Computed values

DFT (r2SCAN) predicts that Al4N2PAs [#121] (remark: without LO-TO splitting) has a highest optical phonon frequency at Γ of 544 cm⁻¹.
DFT (PBEsol) gives HfTaAsP [#187] (remark: without LO-TO splitting) a highest optical phonon frequency at Γ of 414 cm⁻¹.
DFT (r2SCAN) gives B5N2P2As [#119] (remark: without LO-TO splitting) a highest optical phonon frequency at Γ of 941 cm⁻¹.
hybrid DFT (HSE06) predicts that Ni3InAl2 [P4/mmm] (remark: without LO-TO splitting) has a highest optical phonon frequency at Γ of 346 cm⁻¹.
rev-vdW-DF2 gives AuAl [#187] (remark: without LO-TO splitting) a highest optical phonon frequency at Γ of 236 cm⁻¹.
DFT (LDA) gives β-Sn [#141] ((110) in-plane biaxial strain of +1%) (remark: without LO-TO splitting) a highest optical phonon frequency at Γ of 134 cm⁻¹. As measured, Sn (β-Sn, I41/amd) has a highest zone-centre phonon of 126.6 cm⁻¹ (Γ5 mode, zero-pressure value of fit to pressure data, Raman spectroscopy).
DFT (PBEsol) predicts that Zn4P2IBr [I-4] (remark: without LO-TO splitting) has a highest optical phonon frequency at Γ of 407 cm⁻¹.
PET-OMAD-S+D3(BJ) (machine-learned potential) predicts that NOClF4 [#108] (remark: without LO-TO splitting) has a highest optical phonon frequency at Γ of 2219 cm⁻¹.
DFT (LDA) predicts that Cs4Cd2SnSi [#38] (remark: without LO-TO splitting) has a highest optical phonon frequency at Γ of 297 cm⁻¹.
hybrid DFT (HSE06) gives MgLa2SnO6 [#148] (+1.6% axial strain in the [0001] direction) (remark: without LO-TO splitting) a highest optical phonon frequency at Γ of 683 cm⁻¹. In experiments on unstrained MgLa2SnO6 (P21/c), the highest zone-centre phonon is 668.6 cm⁻¹ (powder, Raman).
DFT (PBEsol) predicts that Sr4ZnTl [#123] (remark: without LO-TO splitting) has a highest optical phonon frequency at Γ of 112 cm⁻¹.
DFT (r2SCAN) predicts that CdMoN2 [P63mc] (remark: without LO-TO splitting) has a highest optical phonon frequency at Γ of 739 cm⁻¹.